DFT results

compound, symmetry, system, functional, result, experiment
ZrVWC2, R3m, -, DFT-r2SCAN, "elastic modulus C33 462.5 GPa; elastic modulus C44 128.2 GPa; isotropically averaged Drude plasma energy 4.235 eV; ħω_p,ab 4.225 eV; c-axis Drude plasma frequency 4.255 eV; ρ × λ (directional average) 15.84 10⁻¹⁶ Ω m²", -
CdZn2S3, P3m1, -, DFT-PBEsol, elastic modulus C33 131.9 GPa; elastic modulus C44 22.54 GPa; Poisson's ratio (Voigt–Reuss–Hill average) 0.334; longitudinal sound velocity vl (polycrystalline) 4.872 km/s; S-wave velocity of the polycrystalline material 2.432 km/s; ΘD (elastic) 294.5 K, -
YRu3B2, P6/mmm, -, DFT-PBEsol, elastic modulus C33 427.0 GPa; elastic modulus C44 127.5 GPa; Poisson's ratio (Voigt–Reuss–Hill average) 0.295; longitudinal sound velocity vl (polycrystalline) 6.664 km/s; S-wave velocity of the polycrystalline material 3.592 km/s; ΘD (elastic) 509.6 K, "Debye temperature 420 K (polycrystal, calorimetric, low-temperature heat capacity)"
CaGaGeH, P3m1, -, DFT-PBEsol, elastic modulus C33 70.90 GPa; elastic modulus C44 39.54 GPa; Poisson's ratio (Voigt–Reuss–Hill average) 0.195; longitudinal sound velocity vl (polycrystalline) 5.038 km/s; S-wave velocity of the polycrystalline material 3.101 km/s; ΘD (elastic) 396.4 K, -
LaB2C2, P4/mbm, -, DFT-PBEsol, elastic modulus C33 225.1 GPa; elastic modulus C44 94.57 GPa; Poisson's ratio (Voigt–Reuss–Hill average) 0.215; longitudinal sound velocity vl (polycrystalline) 7.873 km/s; S-wave velocity of the polycrystalline material 4.743 km/s; ΘD (elastic) 695.2 K, -
Ta2ZrC3, I4/mmm, -, DFT-PBEsol, elastic modulus C33 702.0 GPa; elastic modulus C44 178.5 GPa; Poisson's ratio (Voigt–Reuss–Hill average) 0.218; longitudinal sound velocity vl (polycrystalline) 7.074 km/s; S-wave velocity of the polycrystalline material 4.248 km/s; ΘD (elastic) 620.2 K, -
PtS, P42/mmc, at 3 GPa, DFT-PBEsol, elastic modulus C33 351.8 GPa; elastic modulus C44 26.05 GPa; Poisson's ratio (Voigt–Reuss–Hill average) 0.408; longitudinal sound velocity vl (polycrystalline) 4.417 km/s; S-wave velocity of the polycrystalline material 1.738 km/s; ΘD (elastic) 224.2 K, -
HfTi2NbN4, P-6m2, -, DFT-PBEsol, elastic modulus C33 610.8 GPa; elastic modulus C44 114.6 GPa; Poisson's ratio (Voigt–Reuss–Hill average) 0.269; longitudinal sound velocity vl (polycrystalline) 7.688 km/s; S-wave velocity of the polycrystalline material 4.322 km/s; ΘD (elastic) 661.4 K, -